Simulation summary

AlB2-type zirconium diboride (P6/mmm, #191) (-3.6% biaxial strain in the (0001) plane, other dimensions held) was studied in DFT-PBE, where its computed band gap equals 0.00 eV.

orthorhombic Cd2HgS3 (Imm2, #44) was studied in DFT-PBE (remark: without LO-TO splitting), where its highest zone-center phonon frequency equals 283 cm⁻¹.

An isolated sheet of InSbSeTe2 (-0.5% biaxial strain in its plane) was studied in DFT (LDA), where its computed smallest direct gap equals 0.608 eV.

Ti9Nb (P-6m2) (at 10 GPa) was studied in DFT (r2SCAN), where its density of states within about 0.2 eV of the Fermi level equals 1.008 states/eV per atom.

Within DFT-PBEsol, MnTe (I-4m2) is found to have a volume of 28.9 Å³ per atom. In experiments on MnTe (P63/mmc), the volume is 25.08 Å³/atom (diffraction).

Within DFT-PBE, tetragonal CoRh (P4/mmm, #123) (at 12 GPa) is found to have a net magnetic moment of 0.92 μB per atom.

hexagonal MoWS2Se2 (P-6m2, #187) was studied in PBE+D3(BJ), where its density equals 7.521 g/cm³, its mean distance to the nearest neighbour equals 2.469 Å, its lattice constant a equals 3.213 Å, its lattice constant c equals 12.40 Å and its mean distance from the Mo site to its 6 nearest neighbours equals 2.414 Å.

Within PET-MAD-S 1.6 (machine-learned potential), orthorhombic GeSi3O8 (Cmmm, #65) (+3% biaxial strain in the (001) plane) is found to have an energy relative to the unstrained cell of 19.14 meV/atom and a mean in-plane stress, positive in tension of 11.56 GPa.